EuCo2Ga3 (Cmcm): calculated and measured properties

### Volume
| source | value | notes |
|---|---|---|
| r2SCAN | 16.69 Å³/atom | calculated |
| PBE+U | 17.09 Å³/atom | calculated |
| PBE | 16.72 Å³/atom | calculated |
| expt. | 16.84 Å³/atom | diffraction |